## orthorhombic InRu2Sb5 (Pmn2_1)
r2SCAN+rVV10 results
formation enthalpy: -0.13 eV per atom

## orthorhombic ScAuGeO5 (Pmma)
r2SCAN results
average volume per atom: 14.7 Å3/atom

## triclinic HfAlBO5 (P-1)
r2SCAN results
average volume per atom: 9.7 Å3/atom

## monoclinic TiAuSe3 (C2/m), non-spin-polarized
r2SCAN+rVV10 results
mass per unit volume: 6.58 g/cm^3
cohesive energy E_c: 4.10 eV per atom

## tetragonal Pd3OsMn4 (I4mm)
r2SCAN results
highest magnetic moment on any atom: 4.10 Bohr magnetons
magnetic polarization J: 0.00 T
absolute DOS spin polarization at E_F: 0.00 %
FM stabilisation energy against the most favourable competing order: -187 meV per magnetic atom

## trigonal KAsTeO6 (P312)
r2SCAN+rVV10 results
calculated energy band gap: 3.80 eV

## Be3N2 (R-3c)
r2SCAN results
average volume per atom: 6.6 Å3/atom
experimental value: Be3N2 (Ia-3): volume 6.75 Å³/atom (diffraction)

## monoclinic Ti4ScP5 (C2/c)
r2SCAN+rVV10 results
average volume per atom: 16.0 Å3/atom

## monoclinic BaP2 (P2_1/m)
r2SCAN results
mass per unit volume: 3.64 g/cm^3
cohesive energy E_c: 3.85 eV per atom

## tetragonal WMn4N5(120) surface (I-4)
r2SCAN results
surface energy per unit area: 1.56 J m⁻²

## YAl3N4 (Pmn21)
r2SCAN results
magnetic moment per atom: 0.00 μB per atom

## tetragonal BiAu2Ba4Sb (P4/mmm)
r2SCAN+rVV10 results
calculated energy band gap: 0.71 eV

## monoclinic SnPbSe3 (P2_1/m)
r2SCAN+rVV10 results
formation enthalpy: -0.47 eV per atom

## BaFe6O10 (F23)
r2SCAN+U results
highest magnetic moment on any atom: 3.70 Bohr magnetons
magnetic polarization J: 0.00 T
FM stabilisation energy against the most favourable competing order: -263 meV per magnetic atom

## orthorhombic BeMg3O4 (Cmc2_1)
HSE06 results
calculated lowest direct bandgap: 6.02 eV
mass per unit volume: 3.43 g/cm^3

## orthorhombic Ca2BaO3 (Pmma)
PET-MAD, harmonic, on a structure that the potential relaxed and DFT didn't results
minimum optical mode frequency at Γ from a machine-learning force field (MLFF, imaginary modes negative): 14 1/cm
ML-potential frequency of the top Gamma-point phonon excluding the LO shift: 567 1/cm
minimum phonon frequency over cell-doubling q-points with a machine-learned interatomic potential (negative values denote imaginary frequencies): 7 1/cm
MLIP minimum phonon frequency ω_min (negative if imaginary, otherwise 0): 0 1/cm
highest phonon frequency from a machine-learned interatomic potential: 570 1/cm
average vibrational frequency calculated with a machine-learned force field: 248 1/cm

## rhombohedral TaFeBaO5 (R-3m)
r2SCAN+U results
magnetic moment per atom: 0.00 μB per atom

## monoclinic CsCeC2O6 (C2/c)
HSE06 results
calculated lowest direct bandgap: 4.48 eV

## orthorhombic V2SiO4 (Pmma)
r2SCAN+U results
highest magnetic moment on any atom: 2.18 Bohr magnetons
magnetic polarization J: 0.00 T
FM stabilisation energy against the most favourable competing order: -295 meV per magnetic atom

## trigonal Co3NiTe8 (P-3m1)
r2SCAN results
formation enthalpy: -0.18 eV per atom

## monoclinic AlNaTe2 (C2/c)
r2SCAN results
magnetic moment per atom: 0.00 μB per atom

## rhombohedral Nb7C2 (R-3m)
r2SCAN results
calculated energy band gap: 0.00 eV

## rhombohedral Cr3SiTe3 (R-3m)
r2SCAN results
calculated energy band gap: 0.00 eV

## orthorhombic RuCsO2 (Cmcm)
r2SCAN results
formation enthalpy: -1.22 eV per atom